Calculated properties

Experiment gives CdSiAs2 (I-42d) a band gap of 1.55 eV (chalcopyrite). Calculations on chalcopyrite CdSiAs2 (I-42d, No. 122) (on the r2SCAN structure) with r2SCAN with independent particles and HSE06's gap, where absorption reaches 1 per μm yield a calculated optical gap of 1.69 eV.
With r2SCAN+U with independent particles and HSE06's gap, where absorption reaches 1 per μm, we obtain for perovskite KCoF3 (Pm-3m, No. 221) (on the r2SCAN+U structure) a calculated optical gap of 6.21 eV.
Calculations on yellow InCl (on the r2SCAN+rVV10 structure) with G0W0 and the Bethe-Salpeter equation, for the lowest exciton, which may be dark or indirect yield a calculated optical gap of 3.04 eV.
In experiments on CsYHgSe3 (Cmcm), the optical gap is 2.54 eV (orthorhombic, single crystal, (001) face). With G0W0 and the Wannier-Mott model, for the lowest exciton, which may be dark or indirect, we obtain for orthorhombic CsYHgSe3 (Cmcm, No. 63) (on the r2SCAN+rVV10 structure) (remark: with the binding by the Wannier–Mott model) a calculated optical gap of 2.75 eV.
Calculations on rhombohedral K3B6O10Br (R3m, No. 160) (on the r2SCAN structure) with G0W0 and the Bethe-Salpeter equation, for the lowest exciton, which may be dark or indirect yield a calculated optical gap of 7.31 eV.
Calculations on trigonal CsTa3O6(SeO3)2 (P-3m1, No. 164) (on the r2SCAN structure) with r2SCAN with independent particles and HSE06's gap, where absorption reaches 1 per μm yield a calculated optical gap of 4.66 eV.
Experiment gives SbSI (Pnma) an optical gap of 1.95 eV (paraelectric, 300 K, optical absorption edge). Calculations on paraelectric SbSI (on the r2SCAN+rVV10 structure) with r2SCAN+rVV10 with independent particles and HSE06's gap, where absorption reaches 1 per μm (remark: by direct transitions alone, 0.16 eV above the indirect gap) yield a calculated optical gap of 2.42 eV.
With G0W0 and the Bethe-Salpeter equation, for the lowest exciton, which may be dark or indirect, we obtain for tetragonal Na3MoO4Cl (P4/nmm, No. 129) (on the r2SCAN structure) a calculated optical gap of 4.58 eV.
With G0W0 and the Wannier-Mott model, for the lowest exciton, which may be dark or indirect, we obtain for Li2ZnGe (F-43m) (on the r2SCAN structure) (remark: estimated for the indirect exciton, with the direct one at 1.49 eV, and with the binding by the Wannier–Mott model) a calculated optical gap of 0.43 eV.
When Rh2O3 (R-3c) is measured, the band gap is 1.4 eV (I). With r2SCAN with independent particles and HSE06's gap, where absorption reaches 1 per μm, we obtain for Rh2O3 (R-3c) (on the r2SCAN structure) (remark: by direct transitions alone, 0.18 eV above the indirect gap) a calculated optical gap of 2.71 eV.
Calculations on NaSmP2S6 (P21/c) (on the r2SCAN structure) with G0W0 and the Bethe-Salpeter equation, for the lowest exciton, which may be dark or indirect (remark: estimated for the indirect exciton, with the direct one at 4.00 eV; 4f levels left out) yield a calculated optical gap of 3.93 eV.
Calculations on rhombohedral Ba3Cr2O8 (R-3m, No. 166) (on the r2SCAN+U structure) with r2SCAN+U with independent particles and HSE06's gap, where absorption reaches 1 per μm yield a calculated optical gap of 2.32 eV.
When AgAlTe2 (I-42d) is measured, the band gap is 2.27 eV (chalcopyrite, direct). Calculations on tetragonal AgAlTe2 (I-42d, No. 122) (on the r2SCAN+rVV10 structure) with G0W0 and the Wannier-Mott model, for the lowest exciton, which may be dark or indirect (remark: with the binding by the Wannier–Mott model) yield a calculated optical gap of 2.29 eV.
In experiments on KBiSe2 (R-3m), the band gap is 1.09 eV (powder, diffuse reflectance). With G0W0 and the Wannier-Mott model, for the lowest exciton, which may be dark or indirect, we obtain for rhombohedral KBiSe2 (R-3m, No. 166) (on the r2SCAN+rVV10 structure) (remark: estimated for the indirect exciton, with the direct one at 2.26 eV, and with the binding by the Wannier–Mott model) a calculated optical gap of 1.89 eV.
With r2SCAN with independent particles and HSE06's gap, where absorption reaches 1 per μm, we obtain for monoclinic CuCd(SeO3)2 (P21/c, No. 14) (on the r2SCAN structure) a calculated optical gap of 4.09 eV.
In the lab, NiWO4 (P2/c) shows a band gap of 3.0 eV (monoclinic wolframite, powder, 300 K, optical absorption). Calculations on NiWO4 (P2/c) (on the r2SCAN+U structure) with r2SCAN+U with independent particles and HSE06's gap, where absorption reaches 1 per μm (remark: by direct transitions alone, 0.18 eV above the indirect gap) yield a calculated optical gap of 4.16 eV.